First-principles data

Task: estimate the PBE+D3(BJ) result for demicheleite-(Br) (bismuth sulfobromide).
Answer: calculated smallest direct gap 1.979 eV
In experiments on BiSBr (Pnma), the smallest direct gap is 2.03 eV (film, photothermal deflection spectroscopy).

Q: What does DFT (LDA) give for a 2D sheet of HfSnS₄ (+3% uniaxial strain along a shortest lattice vector)?
A: The electron affinity is 6.43 eV.

Task: estimate the DFT-PBE result for SrNbRu2Si2 (P4mm) (on the lattice of SrHfRu2Si2).
Answer: density of states within about 0.2 eV of the Fermi level 0.759 states/eV per atom

Q: What does DFT-PBE give for orthorhombic Cr₃Au₉B₅ (Amm2)?
A: The net moment is 0.11 μB/atom.